Formula & Space group & System & experiment & Theory & Remark & Result \\
\hline
orthorhombic yttrium orthoaluminate & - & $\mathrm{P_{O}}$ defect (4-fold site), 4.17% P doping & - & HISS & - & computed largest energy gap near the Fermi level 3.385 eV; computed HOMO-LUMO energy gap ΔE$_{HL}$ 2.492 eV; net magnetic moment of the simulation cell (spin only) 1 μB; maximum site-projected spin moment 0.404 μB \\
Rb$_{2}$ZrCl$_{4}$Br$_{2}$ & C2/m & $\mathrm{Y_{Zr}}$ defect, site fraction 1/4 & undoped Rb2ZrCl4Br2 (alloy, Fm-3m): optical gap 3.78 eV (optical band gap) & GGA-PBEsol & - & computed largest energy gap near the Fermi level 3.039 eV; computed HOMO-LUMO energy gap ΔE$_{HL}$ 0.000 eV \\
In$_{2}$Ga$_{4}$P$_{5}$As & P3m1 & $\mathrm{Pb_{Ga}}$ defect (site 2 of 4), site fraction 1/16 & - & r²SCAN & doubtful: the moment doesn't fit the electron count, so bands are partly filled on this k-mesh & computed HOMO-LUMO energy gap ΔE$_{HL}$ 0.000 eV \\
Ta-Ir-Al compound TaIr$_{4}$Al$_{5}$ & P4/mmm & $\mathrm{Ga_{Al}}$ defect (site 2 of 3), site fraction 1/20 & - & MS-B86bl & - & density of states within about 0.4 eV of the Fermi energy 0.265 states/eV per atom \\
MgCN$_{2}$ (magnesium cyanamide) & P6$_{3}$/mmc & (11$\bar{2}$0) face, d$_{slab}$ = 4.9 Å & - & r2SCAN+rVV10 & - & electron affinity 1.9 eV \\
ordered Mg$_{0.25}$Hg$_{0.25}$Zn$_{0.5}$S & I$\bar{4}$2m & $\mathrm{Se_{S}}$ defect, site fraction 1/16 & - & GGA-PBEsol & - & energy of substitution 0.3 eV \\
yttrium scandium zirconium antimonide YSc$_{2}$ZrSb$_{2}$ & I4mm & $\mathrm{V_{Zr}}^{0}$ defect, supercell of 30 atoms & - & r²SCAN & - & mean outward relaxation of the nearest neighbours around the defect 0.031 Å; displacement d$_{max}$ of the most displaced host atom 0.067 Å \\
ordered Sn$_{0.0625}$Ge$_{0.75}$Si$_{0.1875}$ & P3m1 & $\mathrm{V_{Si}}^{0}$ defect (site 3 of 3), pure-element reservoirs, 64-atom supercell & - & r2SCAN+SOC & doubtful: it includes the strain energy of another functional's geometry & energy of formation 2.3 eV \\